crystal  symmetry  system  lab value  functional  remark  result
PtHfLa  I4/mmm, #139  -  -  r2SCAN  -  shear modulus 25 GPa; Young's modulus of elasticity 69 GPa
Mg3SeS2  P-3m1, #164  (01-12)-oriented surface  -  r2SCAN+rVV10  -  surface energy σ 0.6 J/m2
InZr3N  Pm-3m, #221  (1 0 0)-oriented surface  -  r2SCAN  on the Zr2N side of (100), next to Zr  r2SCAN activation energy for dissociation of adsorbed N2 0.73 eV; r2SCAN final-state (FS) energy of N2 split into neighbouring adsorbates -4.10 eV
calcium ferrite-type Rh2NaO4  -  -  volume 10.51 Å³/atom (diffraction)  r2SCAN  -  average volume per atom 10 Å^3/atom